Calculated properties

- SnSiO4 in P21, uniaxial strain ε = +2.4% along [100]: PBEsol volume 14.9 Å³ per atom
- AgCuPt in P3m1: PET-OMat-S (machine-learned potential) volume 15.0 Å³ per atom
- Mg6CdZnSe8 in Cmmm, (100) in-plane biaxial strain of -0.5%: LDA volume 19.6 Å³ per atom
- rock-salt InN in Fm-3m: LDA volume 12.4 Å³ per atom [experiment: InN (P63mc): volume 15.39 Å³/atom (diffraction)]
- YSc2N3 in Cmcm, -0.75% uniaxial strain along [010]: PET-OMat-S (machine-learned potential) volume 14.8 Å³ per atom
- hafnium titanate (HfTiO4) in P4/mmm: r2SCAN volume 10.0 Å³ per atom
- 2H-WSe2 in P63/mmc, -4.5% uniaxial strain along [0001]: PBE+D3(BJ) volume 19.1 Å³ per atom [experiment: unstrained WSe2 (P63/mmc): volume 20.15 Å³/atom (diffraction)]
- Ni2CuAl3 in P4mm: MACE-MPA-0 (machine-learned potential) volume 12.6 Å³ per atom